According to r2SCAN+U, Ba₂CoSbO₆ (I4/mmm) has an energy of formation of -2.26 eV/atom. According to DFT (r2SCAN), BaNiC₂ (P4/mmm) has a shear modulus of 24 GPa and a Young's modulus of 63 GPa. According to r2SCAN+rVV10, 1T-VSe₂ (P3̄m1) has a calculated band gap of 0.00 eV. At the DFT-PBE level, NiBeSi (F4̄3m) shows an energy of formation of -0.26 eV/atom. According to DFT (r2SCAN), SrMnO₃ (C222₁) has a net moment of 0.00 μB/atom. According to r2SCAN+rVV10, Mn₂FeSbO₆ (R3) has a largest atomic moment of 4.05 μB, a magnetisation of 0.52 T and a lead of parallel spins over the best other order of -184 meV per magnetic atom. In experiments on Mn2FeSbO6 (ilmenite-type, Fe/Sb disordered, R-3), the saturation moment per atom is 0.435 μB (ceramic, 10 K, SQUID magnetometry). According to r2SCAN+rVV10, K2PdBr2Cl2 (Cmmm) has an energy of formation of -1.49 eV/atom. According to DFT-PBE, Cs₂TiSe₃ (Cmcm) has an energy of formation of -1.29 eV/atom.